Simulation summary

Hf5Ir [C2/m, #12], in the Ta5Ir lattice by r²SCAN -> electronic DOS in a window of about ±0.2 eV centered on the Fermi energy 1.079 states/eV per atom, G_Hill 62.52 GPa, VRH Young's modulus 171.5 GPa, ν (Hill average) 0.372, vL (polycrystal) 4.192 km s⁻¹, vt (polycrystal) 1.893 km s⁻¹
Ta3Sn [Pm-3n] by LAK -> calculated energy band gap 0.00 eV [experiment: band gap = 0 eV (A15, a metal, no gap)]
BaCuZn2 [R-3m, #166] by MACE-MPA-0 (machine-learned potential) -> bulk modulus B0 41 GPa
VRh [P4/mmm, #123] by HSE06 (remark: doubtful: it includes the strain energy of another functional's geometry) -> heat of formation -0.48 eV per atom
YPt2Sn [P6_3/mmc, #194], +3% axial strain along [1-100] at fixed cross-section by PBEsol -> electronic DOS in a window of about ±0.2 eV centered on the Fermi energy 0.460 states/eV per atom, energy relative to the unstrained structure 12.05 meV atom⁻¹, uniaxial normal stress (compression negative) 6.274 GPa
orthorhombic BaCu2Se2, +3% biaxial strain parallel to (001) by PBEsol -> volume 21.6 Å³/atom [experiment: unstrained BaCu2Se2 (Pnma): volume = 21.78 Å³/atom (diffraction)]
LuZrSbO6 [P312] by vdW-DF-C09 -> volume 13.1 Å³/atom
Sc2Se [P6_3mc, #186] by MS-B86bl -> heat of formation -1.00 eV per atom
montroydite (HgO) [Pnma] by DD-r2SCANH -> calculated energy band gap 2.45 eV [experiment: band gap = 1.9 eV (montroydite)]
Y2Si2O7 [P2_1/m, #11], +1% biaxial strain parallel to (001) by r²SCAN -> volume 13.0 Å³/atom [experiment: unstrained Y2Si2O7 (P21/m): volume = 12.79 Å³/atom (diffraction)]
Pt5Ag [P-62m, #189] by PBEsol -> softest optical mode frequency at q = 0 (negative if unstable) 53.37 cm-1
FeSnPb [Ima2, #46], without spin polarization by PBEsol -> electronic DOS in a window of about ±0.4 eV centered on the Fermi energy 1.264 states/eV per atom, total energy with respect to the ferromagnetically initialised solution 257.5 meV per Fe atom
Nb4Mo3Ru [Pmmm], +2% biaxial strain in the (001) plane, other dimensions held by r²SCAN -> electronic DOS in a window of about ±0.2 eV centered on the Fermi energy 0.582 states/eV per atom, energy relative to the unstrained structure 19.48 meV atom⁻¹, avg. in-plane stress (+ = tension) 9.571 GPa
Cr2VWN4 [P3m1, #156] by PET-OMat-S (machine-learned potential) -> heat of formation -0.52 eV per atom
AgTeS2 [Pmn2_1, #31] by PBEsol -> calculated energy band gap 0.00 eV
HfZrTiNi4As3P [Pm], +1% biaxial strain in the (001) plane by r²SCAN -> volume 15.3 Å³/atom